Calculated properties

rutile SnO2 (P42/mnm), -1% uniaxial strain along [001] by PBEsol => volume 12.2 Å³ per atom [experiment: unstrained SnO2 (P42/mnm): volume = 11.91 Å³/atom (diffraction)]
Y₂SbTe (C2/m) by r2SCAN+D3(BJ)-ATM => volume 29.3 Å³ per atom
SrHgSn (P6₃mc) by r2SCAN => volume 29.3 Å³ per atom
ordered MgTe₀.₅Se₀.₅ (P4̄m2) by PBEsol => volume 29.6 Å³ per atom
Cd₃Hg₂SeTe₄ (R3m), -1.6% biaxial strain in the (10-10) plane by HISS => volume 32.9 Å³ per atom
MgAg2SnSe4 (P-42m) by r2SCAN => volume 27.4 Å³ per atom
SrPtSi₃ (I4mm), at 5 GPa by HSE06 => volume 17.6 Å³ per atom
Ca₅Mg (P4/mmm) by PET-OMat-S (machine-learned potential) => volume 38.7 Å³ per atom
Ni₂AuGa (Fm3̄m) by r2SCAN => volume 13.0 Å³ per atom
RhNiMg₂ (P4/mmm) by HSE06 => volume 14.2 Å³ per atom
Cu₂SiS₃ (Cmc2₁), +1% uniaxial strain along [100] by r2SCAN => volume 17.5 Å³ per atom
Co₂NiAl (P4/mmm), at 12 GPa by EAM (force field) (remark: doubtful: it relaxed to a cell whose proportions differ from the given one's by over 8%) => volume 11.4 Å³ per atom
OsPt₅ (Cmmm) by PBEsol => volume 14.8 Å³ per atom
arsenopyrite-type FeAsTe, -1% uniaxial strain along [010] by HISS => volume 17.5 Å³ per atom
Na₃YP₂O₈ (C2/m) by r2SCAN => volume 12.4 Å³ per atom
Sc₂Pb (P6₃/mmc) by MACE-MPA-0 (machine-learned potential) => volume 24.1 Å³ per atom
CaLaPd₂Sb₂ (P3̄m1) by r2SCAN => volume 25.1 Å³ per atom
molybdenum triboride (MoB₃) (R3̄m), +1.6% biaxial strain in the (0001) plane by HSE12s => volume 9.1 Å³ per atom
MgBeZn₂Te₄ (R3m), -2.4% biaxial strain in the (10-10) plane by HISS => volume 27.3 Å³ per atom
Ni₅Sn (Cmmm) by HSE06 (remark: doubtful) => volume 12.5 Å³ per atom
CdHg₃ZnS₅ (R3m) by r2SCAN => volume 24.5 Å³ per atom
Hf₃Sb (Pm3̄m) by PET-OMat-S (machine-learned potential) => volume 21.7 Å³ per atom
RhIn₂ (Cmc2₁), -1.5% uniaxial strain along [001] by HSE06 => volume 21.9 Å³ per atom
Al2Te5 (Cmc21) by r2SCAN+rVV10 => volume 32.9 Å³ per atom
Ca₂La₂AlGa₃Si₄ (Cm) by HSE06 => volume 22.2 Å³ per atom
Ca2Al3 (Immm) by HISS => volume 24.7 Å³ per atom
Ta₃VCr₈ (P4̄m2) by r2SCAN-L => volume 13.3 Å³ per atom
ordered Zr₀.₂₅Ti₀.₇₅N (Pmmm) by PBEsol => volume 10.0 Å³ per atom
Cd₂Hg₂ZnSe₅ (R3m) by r2SCAN0 => volume 27.5 Å³ per atom
LaRhSn₃ (I4mm) by PET-OMAD-S (machine-learned potential) => volume 24.3 Å³ per atom
ordered Hg₀.₅Cd₀.₅Te (Cm) by r2SCAN+D3(BJ)+SOC => volume 34.5 Å³ per atom
SrCaPt₂Ga (Imm2), -0.5% biaxial strain in the (010) plane by SevenNet-0 (machine-learned potential) => volume 22.7 Å³ per atom